Calculated properties

At the r²SCAN+U level, CsBa2Cr2F11 (space group I4/mmm) shows a volume of 17 Å^3/atom. Experimentally, it has a volume of 17.24 Å³/atom (293 K, diffraction). At the HSE06 level, Ba3W2O9 (space group R-3c) shows a volume of 15 Å^3/atom. As measured, it has a volume of 14.77 Å³/atom (diffraction). At the r2SCAN level, TiSb2 (space group I4/mcm) shows a volume of 22 Å^3/atom. In the lab, it shows a volume of 21.42 Å³/atom (293 K, diffraction). According to r2SCAN, Ba2Tl3Sn (space group P3m1) has a volume of 36 Å^3/atom. According to r2SCAN, TiFe6Ga6 (space group Immm) has a volume of 14 Å^3/atom. At the r2SCAN level, Sr2FePdO6 (space group R-3) shows a volume of 12 Å^3/atom. At the HSE06 level, Tm2MoO6 (space group C2/c) shows a volume of 12 Å^3/atom. Experiment gives it a volume of 12.45 Å³/atom (diffraction). At the r2SCAN level, Pr12Ni6Ge (space group Im-3) shows a volume of 27 Å^3/atom. According to optB86b-vdW, Ba4Ga3Si (space group Amm2) has a volume of 33 Å^3/atom. According to r2SCAN, Y3ScS6 (space group R3) has a volume of 24 Å^3/atom. At the r2SCAN level, SrIn2P2 (space group P63/mmc) shows a volume of 26 Å^3/atom. Experimentally, it has a volume of 25.86 Å³/atom (90 K, diffraction). At the r²SCAN+rVV10 level, VTe5 (space group Cmcm) shows a volume of 32 Å^3/atom. According to HSE06, DyTaO4 (space group C2/c) has a volume of 12 Å^3/atom. Experimentally, DyTaO4 (P2/c) has a volume of 12.36 Å³/atom (diffraction). According to HSE06, Sm2TlTe (space group Cmcm) has a volume of 30 Å^3/atom. At the r2SCAN level, ScHf3Si4 (space group Pm) shows a volume of 17 Å^3/atom. According to r²SCAN+rVV10, wurtz-stannite Li2CdSnS4 has a volume of 22 Å^3/atom. In the lab, it shows a volume of 22.48 Å³/atom (296 K, diffraction). According to r2SCAN, Y5Al2Te2 (space group Cmce) has a volume of 27 Å^3/atom. At the r2SCAN level, Ni3RhAl4 (space group P4/mmm) shows a volume of 12 Å^3/atom. According to r2SCAN, antifluorite Rh2As has a volume of 15 Å^3/atom. At the HSE06+D3 level, CdIn2SnAs4 (space group I-42m) shows a volume of 27 Å^3/atom. According to r2SCAN, Ti3Cu3O (space group Fd-3m) has a volume of 12 Å^3/atom. In experiments on it, the volume is 12.68 Å³/atom (diffraction). According to r²SCAN+U, NaV(HPO4)(PO4) (space group Pc) has a volume of 11 Å^3/atom. At the r2SCAN level, SrSi4O9 (space group P321) shows a volume of 11 Å^3/atom. At the r²SCAN+rVV10 level, BaP2 (space group P2_1/c) shows a volume of 27 Å^3/atom. At the r2SCAN level, ScHf4TaGe4 (space group Pm) shows a volume of 18 Å^3/atom. At the r2SCAN level, RbPt2Se3 (space group R-3m) shows a volume of 27 Å^3/atom. At the rev-vdW-DF2 level, Ga2TeSe2 (space group Cc) shows a volume of 27 Å^3/atom. Experimentally, Ga2TeSe2 (I41md) has a volume of 28.26 Å³/atom (diffraction). At the r2SCAN level, ZrFeSb (space group F-43m) shows a volume of 20 Å^3/atom. At the PBEsol level, Sc2CuAl3 (space group R-3m) shows a volume of 17 Å^3/atom. According to r2SCAN, Th2Pd (space group I4/mcm) has a volume of 27 Å^3/atom. In the lab, it shows a volume of 26.48 Å³/atom (diffraction). According to r2SCAN, MnNi2In4 (space group P4/mmm) has a volume of 18 Å^3/atom. At the r2SCAN level, Ba2In2Sb3 (space group C2/m) shows a volume of 36 Å^3/atom.